compound & space group & case & theory & mean atomic volume [Å^3/atom] & experiment \\
\hline
Zn2Sn2Bi3As & C2 & - & r2SCAN & 32.1 & - \\
CoI$_{3}$ & R-3 & - & LDA & 28.4 & - \\
Ga$_{3}$PdSc$_{2}$ & P3m1 & - & r2SCAN+SOC & 18.0 & - \\
Li2Tl2STe2Se & C2 & - & HSEsol & 28.3 & - \\
PdBaGe$_{3}$ & I4mm & -2% strain applied along the [110] axis & MS0 & 21.3 & - \\
PbMg$_{2}$SiSb$_{4}$ & I-4 & - & PET-MAD-S 1.6+D3(BJ) (machine-learned potential) & 32.6 & - \\
HgMgO$_{2}$ & R-3m & +1.2% strain applied along the [0001] axis & vdW-DF-C09 & 13.5 & - \\
Y$_{2}$SeS$_{2}$ & C2/c & - & r2SCAN+SOC & 27.2 & - \\
ZnHg$_{2}$Cd$_{2}$Se$_{5}$ & R3m & under biaxial strain of -1.2% in the (10-10) plane & PBEsol & 26.9 & - \\
Nb2Ag & I4/mmm & - & PET-OMAD-S (machine-learned potential) & 17.2 & - \\
WTa & Cmme & - & PET-OMAD-S (machine-learned potential) & 16.6 & - \\
NbTaLa$_{2}$S$_{8}$ & C2 & - & HSE06 & 23.4 & - \\
TaTiNb4Si4 & P4/m & - & MS2 & 15.5 & - \\
Sn$_{4}$SiGe$_{3}$ & Pmm2 & - & rev-vdW-DF2 & 29.8 & - \\
NbRb$_{2}$CsSe$_{3}$Te & Cm & - & LDA & 35.4 & - \\
Ni$_{2}$La$_{2}$SiAs & P-6m2 & - & SevenNet-l3i5 (machine-learned potential) & 20.7 & - \\
Co$_{2}$YSiAs & I4mm & - & mBEEF & 14.8 & - \\
Sn$_{2}$Ga$_{4}$TeS & I-4 & - & r2SCAN+SOC & 27.4 & - \\
BeO & P4$_{2}$/mnm & - & PET-MAD-S 1.6 (machine-learned potential) & 7.1 & volume 6.97 Å³/atom (diffraction) \\
VWS3Se & P3m1, trigonal & +1.5% equibiaxial strain in (0001) & HSE06+D3(BJ) & 17.4 & - \\
hawleyite (CdS) & - & +0.8% strain applied along the [111] axis & LDA & 24.1 & unstrained CdS (F-43m): volume 24.81 Å³/atom (diffraction) \\
tau-AlMn & - & - & PBEsol & 12.7 & - \\
SiGeS2Se2 & P1 & - & PET-OMat-S (machine-learned potential) & 26.8 & - \\
Mo$_{3}$Ti$_{3}$Ge$_{2}$Si & P-62m & +2% strain applied along the [0001] axis & PET-MAD-S 1.6 (machine-learned potential) & 15.6 & - \\
TiSiO4 & I-4m2 & - & LDA & 20.3 & - \\
CuPN$_{2}$ & I-42d & -1.2% strain applied along the [001] axis & PBEsol & 9.4 & - \\
ZrAuGa & F-43m & - & WC & 20.2 & - \\
Ge$_{3}$Si$_{7}$ & R3m & - & LDA & 20.7 & - \\
MgAs2P2 & P21/c & - & BEEF-vdW & 22.3 & - \\
Sr2PdCu & R3m & -1% biaxial strain in the (11-20) plane & PBEsol & 30.6 & - \\
cubic perovskite MoBaO$_{3}$ & - & -1% strain applied along the [001] axis & PET-OMat-S (machine-learned potential) & 14.1 & - \\
TaSi & Pnma & +0.5% strain applied along the [001] axis & HSEsol+SOC & 14.9 & - \\